Ru3Co4Sn2 (P-3m1) by HSE06 (remark: not the ground state) → computed Eg 0.00 eV
geikielite (MgTiO3) (R-3), -4.5% uniaxial strain along [0001] by GGA-PBEsol → computed Eg 3.52 eV [measured: unstrained MgTiO3 (R-3): band gap 3.7 eV (298 K)]
TlGaF6 (R-3, No. 148), +3% equibiaxial strain in (0001), other strain components zero by GW (G0W0 from HSE06) → computed Eg 6.73 eV
sulfur (P2_1/c, No. 14) by HSE12s → computed Eg 3.53 eV [measured: S (native sulfur, Fddd): band gap 2.6 eV (approximate)]
C24H12 (P21/c) by HISS → computed Eg 3.16 eV [measured: C24H12 (P21/c): optical gap 2.8 eV (film, 100 nm, electron energy-loss spectroscopy)]
SrAu2GeO4 (I222, No. 23), under uniaxial strain of -1% in the [010] direction by revPBE0 → computed Eg 2.10 eV
Ru6CoCu (Pm-3, No. 200) by LAK → computed Eg 0.00 eV
manganese telluride (P4/nmm, No. 129) by HSE06 (remark: not the ground state) → computed Eg 0.00 eV [measured: MnTe (P63/mmc): band gap 1.3 eV (approximate)]
RuCo3Ag (R3m, No. 160), pressurized to 4 GPa by TM → computed Eg 0.00 eV
Ag2Cu5 (I4/mmm, No. 139), initial space group I4/mmm by vdW-DF-C09 → computed Eg 0.00 eV
TiSn2O6 (P-31m, No. 162), P-31m configuration, 33% heteroatomic pairs by HSE06 → computed Eg 3.59 eV
SrTaH7 (P21/m) by rSCAN → computed Eg 1.86 eV
Hf5Mn4Cu (P4/mmm, No. 123), under uniaxial strain of -1.2% in the [110] direction by PBEsol+DMFT → computed Eg 0.00 eV
NbPdSi (Pnma, No. 62), biaxial ε∥ = +2%, (001) plane by HSE06 → computed Eg 0.00 eV
NbMo6 (R-3m), +2.4% biaxial strain in the (0001) plane by GGA-PBEsol → computed Eg 0.00 eV
titanium orthosilicate (Cmmm, No. 65) by QSGW → computed Eg 3.86 eV
CaMg5Se6 (C2/m), -0.8% biaxial strain in the (100) plane by HSEsol → computed Eg 2.99 eV
BaYRe4P4 (P4/mmm, No. 123), pressurized to 3 GPa by PBEsol+SOC → computed Eg 0.00 eV
SbS (P-3m1, No. 164), keeping the BiS lattice by rev-vdW-DF2 → computed Eg 0.00 eV
ZrCrIr6 (P4/mmm), on the lattice of VCrIr6 by LDA → computed Eg 0.00 eV
CrVZrN3 (P3m1, No. 156), biaxial ε∥ = -0.75%, (0001) plane by GGA-PBEsol → computed Eg 0.00 eV
C6H6BFO2 (P2_1/c, No. 14), biaxial ε∥ = +1%, (010) plane by MS1 → computed Eg 4.16 eV
CCl3F3Ge (C2/m) by HSE06+D3 → computed Eg 6.45 eV
C16H10HgN4O2 (P-1, No. 2) by HSE06+D3(BJ) (remark: doubtful: the cell isn't fully relaxed) → computed Eg 2.88 eV